Computed values

Compound, Space group, System, Theory, Remark, Result, lab value
Pd2AuSn4(110) surface, C2/m, film thickness 3.7 Å, SG4, doubtful: it includes the strain energy of another functional's geometry, surface energy 0.77 J/m2, -
IrPtCuAl, F-43m, "Au substituting for Pt, 1 in 8", r2SCAN, -, substitution energy 1.00 eV, -
Mg4NiAu2(10-10) surface, R-3m, film thickness 6.4 Å, rMS-RPBEl, -, density of states within about 0.2 eV of the Fermi level 0.444 states/eV per atom, -
Mo3Cu4Al4, Cm, "Au_Cu defect (site 4 of 4), 1/12 substitution", PBEsol, -, substitution energy 0.03 eV, -
Zn3Mo2O9, P2_1/m, "Ag_Zn defect (site 3 of 3), 1/6 substitution", PBEsol, -, calculated widest gap near the Fermi level 2.233 eV; calculated gap between filled and empty levels 0.486 eV, -
stannite-type Cu2ZnGeS4, -, "Ag_Zn defect, 1/5 substitution", r²SCAN+rVV10, -, calculated widest gap near the Fermi level 0.890 eV; calculated gap between filled and empty levels 0.000 eV, "undoped Cu2ZnGeS4 (stannite, I-42m): band gap 2.25 eV (300 K, direct)"
CaAu8Al4, C2/m, "neutral V_Al defect, 26-atom supercell, referenced to the pure elements", HSE06, doubtful: it includes the strain energy of another functional's geometry, formation energy 1.37 eV, -
Co2C, Pnnm, -, r2SCAN, -, lattice constant a 4.320 Å; lattice constant b 4.324 Å; lattice constant c 2.851 Å; density 8.099 g/cm³; mean distance to the nearest neighbour 1.882 Å; mean distance from C to its 6 nearest neighbours 1.883 Å, "a = 4.447, b = 4.371, c = 2.897 Å (X-ray powder diffraction, on the paper's own axes), density 7.76 g/cm³"
SrYZn2Ga2, P-3m1, "neutral Ga-on-Y antisite, 24-atom cell", r²SCAN+SOC, -, density of states within about 0.4 eV of the Fermi level 0.410 states/eV per atom, -
CsCl-type RhIn, -, "Ga_In defect, 1/16 substitution", r2SCAN, -, density of states within about 0.4 eV of the Fermi level 0.483 states/eV per atom, -
In2AlAs3(010) surface, Imm2, film thickness 18.9 Å, HSE06@PBE, -, calculated band gap 1.33 eV, -
Co3Ni5Cu2, P3m1, -, EAM (force field), -, bulk modulus 156 GPa, -
DyTaO4, P2/c, "(010) surface, 10.9 Å film", PBEsol, not the ground state, largest spin moment on one atom 4.852 μB, -
Bi3SbGa2Te9, Cm, "sheet, 1 layer", HSE06, -, calculated smallest direct gap 1.046 eV, -
Hf2Zr2TiSe10, Cm, -, PET-OMat-S (machine-learned potential), doubtful: it includes the strain energy of another functional's geometry, formation energy -1.29 eV/atom, -
CoNiCuSi, F-43m, "Ir_Co defect, 1/8 substitution", PET-OMat-S (machine-learned potential), -, substitution energy -0.01 eV, -
ScMoB2(010) surface, Amm2, film thickness 4.9 Å, MACE-MPA-0 (machine-learned potential), -, surface energy 2.63 J/m2, -
CoCu3Al4, P4/mmm, "Zn_Al defect (next to 6 Al and 8 Cu), 1/16 substitution", PET-OMat-S (machine-learned potential), -, substitution energy -0.01 eV, -
InGaP2, R3m, "neutral In-on-Ga antisite (site 2 of 4), 48-atom cell", PBEsol, -, calculated widest gap near the Fermi level 0.714 eV; calculated gap between filled and empty levels 0.714 eV, "undoped Ga0.5In0.5P (alloy, F-43m): band gap 1.9 eV (298 K, direct, disordered, lattice-matched to GaAs, spectroscopic ellipsometry)"
Ti3AlC, R-3m, -, HSE12s, -, density of states within about 0.4 eV of the Fermi level 0.508 states/eV per atom, -
CaThBr6, Pmma, "two-dimensional (2D) nanosheet, thickness 1 layer", r²SCAN+D3(BJ), -, lattice constant a 4.201 Å; lattice constant b 9.103 Å, -
Fe3Ni4Pd, Cmmm, -, RPA@PBEsol, doubtful: it includes the strain energy of another functional's geometry, energy of mixing from Fe3Pd5 and Fe3Ni5 in the Cmmm structure 22.67 meV/atom, -
Ru5PdGa6, Immm, -, PET-OMat-S (machine-learned potential), -, volume 14.0 Å³/atom, -
HfZr2, Cmcm, -, r2SCAN, -, volume 23.1 Å³/atom, -